Computed values

DFT-r2SCAN run on Eu2ZnH6 [P-3m1, #164] finished: mean density of states in a window of roughly ±0.2 eV centred on EF = 0.040 states/eV per atom, spin polarization near EF = 78.92 %, largest local spin magnetic moment μ_spin = 6.550 μ_B
DFT-r2SCAN run on Cu2CaGeS2Te2 [P1, #1] finished: conduction-band effective mass = 1.16 m_0
DFT-r2SCAN run on ST12 germanium, +0.5% biaxial strain parallel to (001) finished: mean atomic volume = 21.0 Å³/atom [experiment: unstrained Ge (P43212): volume 20.45 Å³/atom (diffraction)]
HISS run on SrMnZnP [P4/nmm, #129] finished: mean density of states in a window of roughly ±0.2 eV centred on EF = 0.324 states/eV per atom, spin polarization near EF = -39.56 %, largest local spin magnetic moment μ_spin = 4.418 μ_B
DFT-PBEsol run on VAu2 [Cmcm, #63], -1.5% equibiaxial strain in (001), other strain components zero finished: largest local spin magnetic moment μ_spin = 1.766 μ_B, half-trace of the in-plane stress tensor (compression negative) = -6.977 GPa
HISS run on C2H7N3O2 [P-1, #2] finished: calculated band gap = 5.67 eV
DFT-r2SCAN run on B6PAs3Sb2 [P3m1, #156] finished: elastic stiffness coefficient c13 = 37.39 GPa, elastic stiffness coefficient c33 = 324.4 GPa, elastic stiffness coefficient c44 = 107.1 GPa, VRH Poisson's ratio = 0.150, empirically estimated Vickers hardness = 17.77 GPa, polycrystalline longitudinal sound velocity = 7.369 km s⁻¹
DFT-PBEsol run on MgZnPb4Sn2Se4S4 [Pm, #6] (remark: doubtful: the gap is so narrow that the bands may be inverted) finished: orientationally averaged effective hole mass (harmonic average) = 0.180 m_0
PET-OMat-S (machine-learned potential) run on Ni2Cu2InSn [P-6m2, #187] finished: elastic stiffness coefficient c44 = 19.41 GPa, VRH Poisson's ratio = 0.412
DFT-r2SCAN run on Ba2LaTaO6 [C2/m, #12], +1% strain applied along the [100] axis finished: energy relative to the unstrained structure = 0.714 meV atom⁻¹, uniaxial stress (+ tensile, − compressive) = 1.566 GPa
PBEsol+DMFT run on Mo3InO9 [P6mm, #183], uniaxially strained by +3.6% along [0001], zero transverse strain finished: calculated band gap = 0.00 eV
MACE-MPA-0 (machine-learned potential) run on KTlInTiCl6 [R3, #146], -1% biaxial strain parallel to (11-20) finished: energy relative to the unstrained structure = 0.448 meV atom⁻¹, half-trace of the in-plane stress tensor (compression negative) = -0.235 GPa
rVV10 run on C6N6Se3 [P21/m, #11] finished: orientationally averaged effective hole mass (harmonic average) = 0.683 m_0
DFT-r2SCAN run on iron digermanide [P4/mmm, #123], nonmagnetic calculation finished: mean atomic volume = 14.2 Å³/atom
DFT-r2SCAN run on Hf2B3 [Cmcm, #63] finished: reflectance R at λ = 589 nm = 45.12 %, n(589 nm) = 3.297, n(193 nm) = 2.120
DFT-HSE06 run on PbMgSe2 [C2/m] finished: calculated band gap = 1.22 eV
GFN1-xTB (tight binding) run on NbS2 [P63/mmc] (remark: doubtful: it relaxed to a cell whose proportions differ from the given one's by over 8%) finished: mean density of states in a window of roughly ±0.4 eV centred on EF = 0.926 states/eV per atom
rVV10 run on VPt3S3Se5 [P3m1, #156] finished: net magnetization = 0.10 μB per atom
rVV10 run on CClN [I4mm, #107], 1.5 GPa finished: orientationally averaged effective hole mass (harmonic average) = 1.323 m_0
DFT-r2SCAN run on MoRu2Al6 [Fmmm, #69] finished: mean density of states in a window of roughly ±0.2 eV centred on EF = 0.653 states/eV per atom
MACE-MPA-0 (machine-learned potential) run on Ti5Ni4Al [P4/mmm, #123] (remark: without LO-TO splitting) finished: highest phonon wavenumber at q = 0 (without LO–TO splitting) = 306 cm-1
DFT-PBEsol run on sodium lanthanum titanate [P4/mmm, #123], 7.5 GPa finished: mean atomic volume = 11.2 Å³/atom
DFT-PBEsol run on Sc3N [R-3c, #167], -0.5% biaxial strain parallel to (10-10) finished: mean density of states in a window of roughly ±0.2 eV centred on EF = 1.304 states/eV per atom, energy relative to the unstrained structure = 0.526 meV atom⁻¹, half-trace of the in-plane stress tensor (compression negative) = -0.937 GPa
DFT-r2SCAN run on Pt6HfGe4 [P-6m2, #187] finished: mean density of states in a window of roughly ±0.4 eV centred on EF = 0.302 states/eV per atom, Hill-averaged shear modulus GH = 40.62 GPa, VRH Young's modulus = 112.8 GPa, elastic stiffness coefficient c11 = 211.4 GPa, elastic stiffness coefficient c12 = 129.7 GPa, elastic stiffness coefficient c13 = 157.5 GPa